HSE06 predicts that Ti4ZrC5 (space group I4/m) has a computed electronic band gap of 0.00 eV.
mBJ gives AlGaB2N4 (space group R3m) an effective mass of electrons of 0.45 m0.
r²SCAN gives RbBe2F5 (space group C2) (+2.25% shear strain between [001] and [010]) (remark: without LO-TO splitting) a highest-frequency Γ mode without LO–TO splitting of 971 cm^-1.
GGA-PBEsol predicts that Ga2SrH2 (space group P-3m1) has a D(E) averaged from about 0.2 eV below to about 0.2 eV above EF of 0.048 states/eV per atom, a polycrystalline shear modulus in the Voigt-Reuss-Hill approximation of 47.09 GPa, a polycrystalline Young's modulus (Hill) of 107.9 GPa, a C11 of 142.1 GPa, a C12 of 27.71 GPa and a C13 of 19.33 GPa.
HSE06 predicts that PbSnNaKBr6 (space group R3) has a computed electronic band gap of 3.00 eV.
r²SCAN predicts that Bi6In3Ca2Sr (space group C2/m) has a mean atomic volume of 30.1 Å³ per atom.
rVV10 gives rock-salt YN (+3.6% shear, axes [001] and [110]) a strain energy per atom of 7.410 meV atom⁻¹ and a τ_shear of 4.411 GPa.
As measured, unstrained SnAu (P63/mmc) has a volume of 22.35 Å³/atom (diffraction). MS2 predicts that NiAs-type SnAu (uniaxially strained by +0.5% along [0001]) has a mean atomic volume of 22.4 Å³ per atom.
HSE06 gives YScW10 (space group C2/m) a mean atomic volume of 16.7 Å³ per atom.
GGA-PBEsol gives SnCoLa2 (space group R3m) (+1.6% biaxial strain parallel to (11-20), zero out-of-plane strain) (remark: without LO-TO splitting) a highest-frequency Γ mode without LO–TO splitting of 184 cm^-1.
GGA-PBEsol gives Ag2Pt5Pd (space group P2/m) a bulk elastic modulus of 229 GPa.
PET-MAD-S 1.6 (machine-learned potential) gives Al3In5P8 (space group R3m) an enthalpy of formation of -0.48 eV/atom.
r²SCAN predicts that CuNiCa (space group Imma) has a mean atomic volume of 15.8 Å³ per atom.
In the lab, Ag2GeTe3 (phase not stated) shows a band gap of 0.25 eV (thermal gap, transport). GGA-PBEsol gives Ag2GeTe3 (space group Cmc2_1) (remark: doubtful: the gap is so narrow that the bands may be crossed or inverted) a computed electronic band gap of 0.09 eV.
TASK gives AsSeCl (space group C2/m) (remark: doubtful) an effective mass of electrons of 0.61 m0.
DD-RSH-CAM gives CrF6 (space group R-3) (at 4 GPa) a computed direct gap Eg,dir of 5.003 eV.
HSE06 gives MoNiF6 (space group R-3) an enthalpy of formation of -2.57 eV/atom.
mBEEF gives VTlCs2Se4 (space group I-42m) (at 1 GPa) a mean atomic volume of 35.8 Å³ per atom.
PBEsol+SOC predicts that RhZr2Mg (space group P4mm) (at 6 GPa) has a D(E) averaged from about 0.2 eV below to about 0.2 eV above EF of 0.486 states/eV per atom.
r2SCAN+rVV10 predicts that HfSi2GeO8 (space group Cmmm) has an effective mass of electrons of 0.52 m0.
rev-vdW-DF2 gives AlCu6Mo (space group P4/mmm) (lattice fixed to that of MoNi6Al) a D(E) averaged from about 0.2 eV below to about 0.2 eV above EF of 0.669 states/eV per atom.
LDA predicts that AgPtRu2 (space group Pmmm) has a computed electronic band gap of 0.00 eV.
PET-OMat-S (machine-learned potential) predicts that In2AlAsSb2 (space group P3m1) (+1% biaxial strain in the (0001) plane) has a minimum optical phonon frequency ω_min at the Γ point (imaginary modes negative) of 23.14 cm^-1.
r²SCAN predicts that LiYSeTe (space group P3m1) (remark: doubtful) has an effective mass of electrons of 0.90 m0.
PET-OMat-S (machine-learned potential) predicts that Ir2TaMg (space group I4/mmm) has a C44 of 110.6 GPa, a ν_VRH of 0.291, a longitudinal sound speed in the polycrystalline material of 4.803 km s⁻¹, an isotropic aggregate VS of 2.605 km s⁻¹ and an elastic Debye temperature θD of 345.8 K.
r²SCAN predicts that CuPtYLa (space group Amm2) has a D(E) averaged from about 0.2 eV below to about 0.2 eV above EF of 0.730 states/eV per atom, a mean Fermi velocity ⟨vF⟩ of 4.139 10⁵ m/s, a ħω_p (directional average) of 4.117 eV and a direction-averaged resistivity scaling figure of merit (ρ0λ) of 14.16 10⁻¹⁶ Ω m².
r²SCAN predicts that Pt3Rh (space group Pm-3m) (remark: doubtful) has a mean Fermi velocity ⟨vF⟩ of 3.190 10⁵ m/s.
HSE06 predicts that SnGe2Si7 (space group R3m) has a computed direct gap Eg,dir of 0.852 eV and a harmonic mean of the directional hole effective masses of 0.215 m0.
r2SCAN+rVV10 gives Zr3WSe4Te4 (space group P3m1) a mean atomic volume of 26.8 Å³ per atom.
PET-OMat-S+D3(BJ) (machine-learned potential) gives cubic K2CsSb a mean atomic volume of 39.3 Å³ per atom.
rVV10 gives HfTe2 (space group P6_3mc) a mean atomic volume of 31.9 Å³ per atom.
PET-MAD-S 1.6 (machine-learned potential) gives Zn6Ir (space group Fm-3m) an enthalpy of formation of -0.19 eV/atom.